Simulation summary

Task: estimate the rev-vdW-DF2 result for Si at the Ga position (Si_Ga) (site 1 of 3) in monoclinic Cu₄InGa₃O₈ (space group No. 10) (1 in 6) (remark: doubtful: it includes the strain energy of another functional's geometry).
Answer: substitution energy -0.4 eV

Task: estimate the revPBE result for tetragonal ordered CdS₀.₅Se₀.₅ (space group No. 123) (remark: doubtful).
Answer: density of states within about 0.2 eV of the Fermi level 0.081 states/eV per atom

Q: What does DFT-PBEsol give for a neutral S monovacancy (V_S) in trigonal Zn₃SSeTe (space group No. 156) (under +0.75% of biaxial strain in the (0001) plane (on the ordered crystal's own axes), 24-atom cell, from the pure elements) (remark: doubtful: it includes the strain energy of another functional's geometry)?
A: The formation energy is 3.5 eV.

Q: What does DFT (LDA) give for a (100)-oriented surface of orthorhombic TiSi (space group No. 65) (5.4 Å film)?
A: The work function is 3.8 eV.

In experiments on NiSe (P63/mmc), the volume is 15.55 Å³/atom (diffraction).
Q: What does DFT-PBEsol give for rhombohedral NiSe (space group No. 160)?
A: The volume is 15 Å³ per atom.

Task: estimate the DFT-PBE result for neutral interstitial Al (Alᵢ) in trigonal InGa₃Al₂As₆ (space group No. 156) (36-atom cell, from the pure elements) (remark: doubtful).
Answer: formation energy 2.7 eV

In experiments on Fe3Pt (Pm-3m), the ordered moment is 2.7 μB (for Fe).
Task: estimate the DFT (r2SCAN) result for L12 Fe3Pt (space group Pm-3m).
Answer: density of states within about 0.2 eV of the Fermi level 0.937 states/eV per atom, spin polarisation near the Fermi level -69.91 % and largest spin moment on one atom 2.975 μB

Q: What does DFT (LDA) give for a (001)-oriented surface of monoclinic GeSiN₂O (space group No. 4) (14.4 Å film)?
A: The electron affinity is 4.0 eV.

Q: What does DFT-PBE give for orthorhombic Ti₂CoNiSi₂ (space group No. 31)?
A: The volume is 13 Å³ per atom.

Task: estimate the DFT-PBEsol result for a neutral Ta monovacancy (V_Ta) in tetragonal TiTa₂Nb₂N₅ (space group No. 139) (50-atom cell, from the pure elements).
Answer: formation energy -0.1 eV

Task: estimate the MACE-MPA-0 (machine-learned potential) result for a (100)-oriented surface of monoclinic Sc₃AlIn₂N₆ (space group No. 12) (4.7 Å film).
Answer: surface energy 1.9 J/m²

Q: What does r²SCANh give for a (110)-oriented surface of tetragonal Sc₂AlN₃ (space group No. 139) (4.4 Å film)?
A: The calculated smallest direct gap is 2.235 eV.

Task: estimate the SevenNet-0 (machine-learned potential) result for 1T-TiSe₂ (remark: doubtful: it includes the strain energy of another functional's geometry).
Answer: formation energy -1.1 eV per atom

Experiment gives PbSe (Fm-3m) a volume of 28.45 Å³/atom (120 K, diffraction).
Task: estimate the DFT (r2SCAN) result for clausthalite (PbSe).
Answer: volume 29 Å³ per atom

Q: What does HSE06@PBE give for the (11-20) surface of InAlSb2 (space group P3m1) (4.5 Å film)?
A: The calculated band gap is 2.0 eV.

Task: estimate the DFT (r2SCAN) result for the (100) surface of LiBGeO4 (space group I-4) (6.8 Å film).
Answer: surface energy 1.4 J/m²

Q: What does DFT-PBEsol give for a (112̄0)-oriented surface of trigonal Be₂YTaSi₂ (space group No. 164) (7.4 Å film)?
A: The mean distance to the nearest neighbour is 2.349 Å, the distance between the film's outermost nuclei is 5.870 Å and the shortest distance between two atoms is 2.146 Å.

Task: estimate the DFT-PBEsol result for the (100) surface of PtCuAl4 (space group I422) (6.1 Å film) (remark: doubtful).
Answer: density of states within about 0.2 eV of the Fermi level 0.519 states/eV per atom

Q: What does SevenNet-0 (machine-learned potential) give for rhombohedral ordered AlP₀.₄As₀.₆ (space group No. 160)?
A: The shear modulus (Hill average) is 35.79 GPa, the Young's modulus (Hill average) is 92.96 GPa, the elastic constant C11 is 131.1 GPa, the elastic constant C12 is 54.22 GPa, the elastic constant C13 is 47.23 GPa and the elastic constant C33 is 133.5 GPa.

Q: What does DFT-PBE give for monoclinic Cd₄SeSTe₂ (space group No. 6) (remark: doubtful: it includes the strain energy of another functional's geometry)?
A: The energy of mixing from Cd2STe and Cd2SeTe in the P3m1 structure is -0.046 meV/atom.

Task: estimate the PET-MAD-S 1.6 (machine-learned potential) result for CrSi2-type NbGe₂.
Answer: shear modulus (Hill average) 115.7 GPa, Young's modulus (Hill average) 271.3 GPa, elastic constant C11 266.0 GPa, elastic constant C12 38.19 GPa, elastic constant C13 76.48 GPa and elastic constant C33 347.6 GPa

Q: What does rev-vdW-DF2 give for a (110)-oriented surface of orthorhombic MoReS₂Te₂ (space group No. 44) (10.2 Å film)?
A: The ionization potential is 4.7 eV.

Q: What does DFT-PBEsol give for a neutral Br monovacancy (V_Br) (next to 1 Li) in tetragonal Cs₄LiFeBr₈ (space group No. 123) (28-atom cell)?
A: The mean outward shift of the defect site's first shell of neighbours is 0.619 Å and the largest shift of a host atom is 0.619 Å.

Experiment gives GaS (P63/mmc) a volume of 21.57 Å³/atom (diffraction).
Task: estimate the PBE+D3(BJ) result for beta-GaS (space group No. 194).
Answer: volume 22 Å³ per atom

Task: estimate the DFT-PBEsol result for monoclinic In₄AsPSb₂ (space group No. 6).
Answer: highest zone-centre vibration of the computed cell 294.7 cm⁻¹

Q: What does revPBE give for a (110)-oriented surface of L10 TiGa (3.9 Å film)?
A: The density of states within about 0.2 eV of the Fermi level is 2.092 states/eV per atom.

Task: estimate the r²SCAN+rVV10 result for a (110)-oriented surface of tetragonal ScGaAl₂P₄ (space group No. 123) (7.7 Å film).
Answer: surface energy 0.8 J/m²

In the lab, Ta2O5 (phase not stated) shows an electron affinity of 3.3 eV.
Q: What does DFT (r2SCAN) give for the (010) surface of Ta2O5 (space group Cmmm) (13.0 Å film)?
A: The electron affinity is 4.5 eV.

When NiSi (Pnma) is measured, the work function is 4.82 eV.
Task: estimate the revPBE result for a (100)-oriented surface of orthorhombic NiSi (space group No. 62) (5.2 Å film).
Answer: work function 4.8 eV

Q: What does r²SCAN+rVV10 give for a 2D slab of trigonal ZrMo₂O₈ (space group No. 164) (2 layers)?
A: The ionization potential is 9.2 eV.

Q: What does DFT-PBEsol give for a (110)-oriented surface of tetragonal AgNiCuAl (space group No. 99) (4.1 Å film)?
A: The mean distance to the nearest neighbour is 2.459 Å, the distance between the film's outermost nuclei is 2.491 Å and the shortest distance between two atoms is 2.369 Å.

Task: estimate the r²SCAN+D3(BJ) result for a sheet of MoTe4Br (space group P-1) (2 layers).
Answer: ionization potential 5.1 eV